PdMnS2 in R-3m | PBEsol (remark: doubtful: it relaxed to a cell whose proportions differ from the given one's by over 8%) | volume: 15.2 Å³ per atom
Ag2RhF8 in C2/m | SevenNet-0 (machine-learned potential) | volume: 15.2 Å³ per atom
IrLaGe in P6_3/mmc | PBEsol | volume: 21.7 Å³ per atom
GeC7 in Cm | PBEsol | volume: 7.1 Å³ per atom
Pt5Co in P4/mmm | EAM (force field) | volume: 14.3 Å³ per atom
RaCrS2 in P4/nmm | PBEsol | volume: 24.0 Å³ per atom
PtTe in P4_2/mmc | PBEsol | volume: 26.2 Å³ per atom [measured: PtTe (P63/mmc): volume = 19.93 Å³/atom (diffraction)]
Al3NiCoRh in P3m1 | r²SCAN (remark: doubtful) | volume: 12.3 Å³ per atom
HfZrTiSe6 in Cm | rev-vdW-DF2 | volume: 23.9 Å³ per atom
Y2ZrZn3 in P-3m1 | r²SCAN | volume: 21.1 Å³ per atom
HgCdS2 in Pna2_1 | PBEsol | volume: 25.0 Å³ per atom
CuY6Se3S2 in C2/m | PET-OMat-S (machine-learned potential) | volume: 23.0 Å³ per atom
GaIn4P3Sb2 in Imm2 | PBEsol | volume: 27.7 Å³ per atom
AlCu2Mn Heusler alloy in Fm-3m | MACE-MPA-0 (machine-learned potential) | volume: 13.1 Å³ per atom [measured: volume = 13.17 Å³/atom (diffraction)]
AlCa2Sr in P4/mmm | PBEsol | volume: 35.1 Å³ per atom
Pd3PtCu4 in Im-3m | PBEsol | volume: 13.0 Å³ per atom
TiZrHf2S8 in Pm | r2SCAN+D3(BJ) | volume: 21.6 Å³ per atom
AlNb3C in Cmcm | PBEsol | volume: 14.7 Å³ per atom
Hf4RuCo in P4/mmm | PBEsol | volume: 17.6 Å³ per atom
Hf12CoPt3 in Fm-3 | r²SCAN | volume: 19.1 Å³ per atom
double perovskite PtLa2MgO6 | MACE-MPA-0 (machine-learned potential) | volume: 12.9 Å³ per atom
ZrTaCoNi3 in R3m | BEEF-vdW | volume: 13.6 Å³ per atom
InGaNAs in R3m | PBEsol | volume: 18.9 Å³ per atom
chalcopyrite silver gallium diselenide in I-42d | r²SCAN | volume: 24.9 Å³ per atom [measured: volume = 24.26 Å³/atom (diffraction)]
Fe6PtPdNi2 in P4mm | PBEsol | volume: 12.0 Å³ per atom
Be3Hg2Se3Te2 in Cm | PET-OMat-S (machine-learned potential) | volume: 24.1 Å³ per atom
CdSnSe2 in R3m | r2SCAN+D3(BJ) (remark: doubtful: two programs disagree under rev-vdW-DF2) | volume: 30.1 Å³ per atom
Cu3AuIn8 in P422 | PET-MAD-S 1.6 (machine-learned potential) | volume: 20.1 Å³ per atom
GaSb (gallium antimonide) in P4_2/mnm | r²SCAN | volume: 30.5 Å³ per atom
SnCu2Sc2 in Cmmm | r2SCAN+SOC | volume: 18.2 Å³ per atom
Pd4Se7S in P3m1 | rVV10 | volume: 20.7 Å³ per atom
AlTaY in P4/nmm | PBEsol | volume: 22.0 Å³ per atom